According to PBEsol, trigonal ordered Ga0.5Al0.5As (P-3m1) (remark: without LO-TO splitting) has a highest zone-center phonon frequency of 261 cm-1.
According to rigid-ion Morse (force field), SrAl2ZrO6 (P4/mmm) (remark: without LO-TO splitting) has a highest zone-center phonon frequency of 885 cm-1.
According to PET-MAD-S 1.6 (machine-learned potential), hexagonal ZrMoN2 (zirconium molybdenum nitride) (P-6m2) (remark: without LO-TO splitting) has a highest zone-center phonon frequency of 626 cm-1.
At the r²SCAN level, hexagonal CdS (cadmium sulfide) (P63mc) (remark: without LO-TO splitting) shows a highest zone-center phonon frequency of 296 cm-1. Experiment gives CdS (F-43m) a highest zone-centre phonon of 246 cm⁻¹ (film, 4.1 nm, 100 K, in situ resonant Raman).
At the PET-OMat-S (machine-learned potential) level, orthorhombic Hf2ZrTaN4 (hafnium zirconium tantalum nitride) (Cmmm) (remark: without LO-TO splitting) shows a highest zone-center phonon frequency of 520 cm-1.
At the PBEsol level, NaBiO3 (R3c) (remark: without LO-TO splitting) shows a highest zone-center phonon frequency of 621 cm-1.
According to PET-MAD-S 1.6 (machine-learned potential), orthorhombic intermetallic AuCu3Sn4 (Pmma) (remark: without LO-TO splitting) has a highest zone-center phonon frequency of 235 cm-1.
According to PET-OMat-S (machine-learned potential), monoclinic ClCu6HS2 (C2) (remark: without LO-TO splitting) has a highest zone-center phonon frequency of 1225 cm-1.
According to PBE, ferroelectric NNaO2 (uniaxial strain ∥ [010]: +1.6%) (remark: without LO-TO splitting) has a highest zone-center phonon frequency of 1289 cm-1. When unstrained NNaO2 (ferroelectric, Imm2) is measured, the highest zone-centre phonon is 1320 cm⁻¹ (298 K, A1 internal mode nu1, only TO modes listed).
At the PET-OMat-S (machine-learned potential) level, PtPdSnSi (Pmc21) (remark: without LO-TO splitting) shows a highest zone-center phonon frequency of 353 cm-1.
According to GFN1-xTB (tight binding), orthorhombic AsGa3In2P4 (Imm2) (remark: without LO-TO splitting) has a highest zone-center phonon frequency of 372 cm-1.
According to PET-OMat-S (machine-learned potential), beta′-AuZn (under 12 GPa pressure) (remark: without LO-TO splitting) has a highest zone-center phonon frequency of 168 cm-1.
At the PBEsol level, a nanosheet of ordered Sn0.5Ge0.5Se (uniaxially strained in-plane by +3.2%, normal to a shortest lattice vector, remaining dimensions unchanged) (remark: without LO-TO splitting) shows a highest zone-center phonon frequency of 226 cm-1.
At the PET-MAD-S 1.6+D3(BJ) (machine-learned potential) level, rhombohedral ordered Hg0.5Zn0.5S (R3m) (under 6 GPa pressure) (remark: without LO-TO splitting) shows a highest zone-center phonon frequency of 370 cm-1.
At the PBEsol level, hexagonal Na3Sb (P63/mmc) (remark: without LO-TO splitting) shows a highest zone-center phonon frequency of 197 cm-1.
At the PBE level, NbN (Fm-3m) (remark: without LO-TO splitting) shows a highest zone-center phonon frequency of 375 cm-1.